Computed values

crystal; symmetry; system; functional; remark; result; measured
Ti2Ag; I4/mmm; Y substituting for Ti, 1 in 18; PET-OMat-S (machine-learned potential); -; substitution energy 0.78 eV; -
orthorhombic BaSi2; No. 62; Zn(Si) (site 1 of 3), 1 in 32; r²SCAN; -; substitution energy 1.25 eV; -
Cd2HgSe4Zn; No. 38; In(Cd), 1 in 8; HSE; doubtful: it includes the strain energy of another functional's geometry; substitution energy 1.00 eV; -
Cu2S3Si; No. 44; -; HSE; -; calculated smallest direct gap 1.232 eV; Cu2S3Si (Cc): band gap 2.56 eV (powder)
F2HTl; -; (100) film, about 9 Å thick (on the ordered crystal's own axes), with Br for the outermost F; LDA; -; ionization energy 7.17 eV; -
Mn2SiW; No. 123; V(W) (q = 0), 32-atom cell, from the pure elements; rev-vdW-DF2; doubtful: it includes the strain energy of another functional's geometry; defect formation energy 2.64 eV; -
BaO3Zr; No. 167; (11-20) slab, 8.9 Å film; HSE; -; electron affinity 1.78 eV; -
ClNa; -; (001) slab, 5.6 Å film; PBEsol+D3(BJ); -; electron affinity 1.66 eV; ClNa (rock salt, Fm-3m): electron affinity 0.5 eV (single crystal, from lowering of Na work function at Na colloids in ClNa, photoconductivity versus photoemission threshold)
GeNb2Ni2Si; No. 26; (010) slab, 7.1 Å film; GGA-PBEsol; -; density of states within about 0.2 eV of the Fermi level 0.973 states/eV per atom; -
Zr3Nb4N7; Cm; -; r2SCAN+SOC; -; density of states within about 0.4 eV of the Fermi level 0.281 states/eV per atom; -
BGaIn2Sb4; No. 25; -; GGA-PBEsol; -; density of states within about 0.4 eV of the Fermi level 0.099 states/eV per atom; -
Pt2SSe5V; No. 8; sheet, 2 layers; r²SCAN; doubtful; electron affinity 5.16 eV; -
Sr2PbO4-type Cd2O4Sn; -; Se(O) (5-fold site), 1 in 16; r²SCAN; -; "lattice constant a 5.617 Å; lattice constant b 10.41 Å; lattice constant c 3.240 Å; mean distance from the doped site to its 5 nearest neighbours 2.584 Å; change in volume per atom 6.648 %"; -
DyNi4Cd; F-43m; In substituting for Cd, 1 in 4; HSE; "not the ground state; doubtful: it includes the strain energy of another functional's geometry"; substitution energy -1.40 eV; -
BrF2KPb; No. 63; (100) slab, 8.9 Å film; r²SCAN; -; ionization energy 6.48 eV; -
CrPd4; No. 87; (001) slab, 3.9 Å film; r2SCAN+SOC; not the ground state; "density of states within about 0.2 eV of the Fermi level 1.249 states/eV per atom; largest spin moment on one atom 3.684 μB; largest orbital moment on one atom, in size 0.047 μB"; -
HMnNiO3; No. 36; V(Ni) (q = 0), 24-atom cell; GGA-PBEsol; doubtful: the moment doesn't fit the electron count, so bands are partly filled on this k-mesh; "net spin moment of the cell 0.960 μB; largest spin moment on one atom 2.948 μB"; -
MgCd2Te3; Cc; -; r²SCAN; -; mean electron mass 0.14 m_e; -
CuHf3; No. 123; (110) slab, 6.6 Å film; GGA-PBEsol; -; surface energy 1.98 J/m2; -
Fe11Si; No. 65; -; r²SCAN; doubtful; volume 11.6 Å³/atom; -
CaO6V2; No. 12; Cr(V), 8.33% Cr; HSE; doubtful; calculated widest gap near the Fermi level 3.308 eV; -
PtTe4Y5; No. 139; -; HSE; -; calculated band gap 0.00 eV; -
HfO2; Pca21; W substituting for Hf, 1 in 8; r²SCAN; -; "calculated widest gap near the Fermi level 2.533 eV; calculated gap between filled and empty levels 1.697 eV"; HfO2 (phase not stated): band gap 6.0 eV (gate oxide)
α-CW; -; -; HSE03; -; density of states within about 0.4 eV of the Fermi level 0.114 states/eV per atom; -